First-principles data

formula; space group; system; measured; theory; remark; result
orthorhombic VTaTi2O8; Pmm2, no. 25; +4.5% [100]/[001] shear strain; -; DFT (PBE); -; calculated energy gap 0.00 eV
monoclinic IrRuGeSi; P2_1, no. 4; -; -; DFT (PBEsol); -; enthalpy of formation -0.43 eV atom⁻¹
monoclinic ordered Hf0.5Zr0.5O2; C2/m, no. 12; -; -; MACE-MPA-0 (machine-learned potential); -; average volume per atom 11.2 Å3/atom
CaCu5-type Co5La; -; -0.75% biaxial strain parallel to (0001); unstrained Co5La (P6/mmm): volume 14.96 Å³/atom (diffraction); DFT (PBE); -; average volume per atom 14.4 Å3/atom
niobium disulfide; -; two-dimensional structure; -; DFT (PBEsol); -; "D(E) averaged from about 0.2 eV below to about 0.2 eV above EF 0.839 states/eV per atom; in-plane ⟨Y2D⟩ 93.53 N/m"
baddeleyite-type NbNO; P2_1/c, no. 14; uniaxially strained by +3% along [001], zero transverse strain; -; DFT (PBE); doubtful; strain energy Es 11.77 meV per atom
Y2TiAlO6; Fm-3m; -; -; DFT (PBEsol); -; enthalpy of formation -3.19 eV atom⁻¹
orthorhombic MnNaH4; Cmmm, no. 65; -; -; PW91; -; magnetic moment per atom 0.48 μB/atom
AuZn; R-3m; -; -; AM05; -; "D(E) averaged from about 0.2 eV below to about 0.2 eV above EF 0.298 states/eV per atom; total energy with respect to the P63/mmc structure -43.62 meV per atom"
rhombohedral SnPbS3; R3m, no. 160; +1.6% biaxial strain parallel to (0001); -; rev-vdW-DF2; -; ε⊥ (normal to the (0001) plane) -2.969 %
ordered W0.5Mo0.5S2; -; two-dimensional structure; -; HSE06@PBE; -; calculated minimum direct energy gap 2.288 eV
scheelite-type KO4I; -; -; -; PBEsol+D3; without LO-TO splitting; highest-frequency Γ mode without LO–TO splitting 765 1/cm